At the LDA level, Li1 Mg1 P1 (Pnma) shows a theoretical energy gap of 0.46 eV. Experiment gives Li1 Mg1 P1 (cubic MgAgAs type (C1b, half-Heusler), F-43m) a band gap of 2.3 eV (powder, 300 K, UV-Vis diffuse reflectance).
At the RPBE level, Fe5Co4Ni (Cmmm) (+2.4% biaxial strain in the (001) plane, other dimensions held) shows a theoretical energy gap of 0.00 eV.
According to AM05, Co4Ni3Cu (Pmmm) (at 2 GPa) has a theoretical energy gap of 0.00 eV.
According to PBE+D3(BJ), Mo2 Nb1 Se8 W1 (Pmm2) (+0.8% biaxial strain parallel to (010)) has a theoretical energy gap of 0.00 eV.